First-principles data

DFT-r2SCAN gives CoFe7 in Im-3m, No. 229 (-1% isotropic strain within the (001) plane) a volume of 11 Å³ per atom.
PET-MAD-S 1.6 (machine-learned potential) gives layered LiCoO2 in R-3m (-1% biaxial strain in the (11-20) plane) a volume of 8 Å³ per atom. Experimentally, unstrained LiCoO2 (R-3m) has a volume of 8.04 Å³/atom (298 K, diffraction).
DFT-PBEsol predicts that TiZrBa2Se6 in P-3m1, No. 164 (under an applied pressure of 1.5 GPa) has a volume of 25 Å³ per atom.
DFT-r2SCAN gives NiCoRuSi6 in P3m1, No. 156 (under an applied pressure of 4.5 GPa) a volume of 13 Å³ per atom.
PBE+D3(BJ) gives In2SbBr in P-6m2 a volume of 41 Å³ per atom.
PET-OMAD-S (machine-learned potential) gives VTaO5 in Cm, No. 8 (+3% strain applied along the [100] axis) a volume of 13 Å³ per atom. As measured, unstrained VTaO5 (Pnma) has a volume of 16.19 Å³/atom (diffraction).
GFN1-xTB (tight binding) predicts that CoNi3Si4 in Pm (remark: doubtful: it relaxed to a cell whose proportions differ from the given one's by over 8%) has a volume of 13 Å³ per atom.
PET-OMAD-S (machine-learned potential) gives AlInPAs in P3m1, No. 156 (-1.6% isotropic strain within the (0001) plane) a volume of 24 Å³ per atom.
DFT-PBE predicts that tungsten trioxide in R-3c, No. 167 has a volume of 14 Å³ per atom. In the lab, WO3 (P21/c) shows a volume of 13.24 Å³/atom (diffraction).
MACE-MPA-0 (machine-learned potential) predicts that ordered Hf0.5Ti0.5O2 in P-4m2, No. 115 (under an applied pressure of 20 GPa) has a volume of 10 Å³ per atom.
r2SCAN+rVV10 predicts that MgPb3O4 in P4/mmm, No. 123 has a volume of 17 Å³ per atom.
PET-MAD-S 1.6 (machine-learned potential) predicts that Sn2Cu3Ag3 in Pmm2, No. 25 (+1.5% isotropic strain within the (100) plane) has a volume of 17 Å³ per atom.
PET-MAD-S 1.6 (machine-learned potential) gives ordered Si0.5Ge0.5 in P-3m1, No. 164 a volume of 21 Å³ per atom.
PET-OMat-S (machine-learned potential) gives ordered CdSe0.2Te0.8 in Imm2, No. 44 a volume of 35 Å³ per atom.
GFN1-xTB (tight binding) gives ordered CuCl0.5I0.5 in P3m1, No. 156 a volume of 25 Å³ per atom.
DFT-PBEsol gives TiTaCSi in R3m a volume of 13 Å³ per atom.
PET-MAD-S 1.6 (machine-learned potential) gives GaAlO3 in R3c (-0.5% biaxial strain in the (0001) plane) a volume of 9 Å³ per atom.
DFT (LDA) predicts that Al2CO in P-6m2 (at 3 GPa) has a volume of 10 Å³ per atom.
DFT (LDA) predicts that Ge4S2SeTe in Pm has a volume of 22 Å³ per atom.
PET-OMat-S (machine-learned potential) predicts that Sc2InN3 in C2/m (-0.75% uniaxial strain along [001]) has a volume of 12 Å³ per atom.
DFT-PBEsol gives GeSiN2O in Cm (-1.2% biaxial strain in the (001) plane) a volume of 13 Å³ per atom.
MACE-MPA-0 (machine-learned potential) gives Al12CuAgPt2 in P3m1, No. 156 (under an applied pressure of 20 GPa) a volume of 14 Å³ per atom.
SevenNet-l3i5 (machine-learned potential) gives Ni2FeMn in Pmmm, No. 47 a volume of 11 Å³ per atom.
Tersoff (force field) predicts that Si7C in P3m1, No. 156 (-0.8% strain applied along the [11-20] axis) has a volume of 17 Å³ per atom.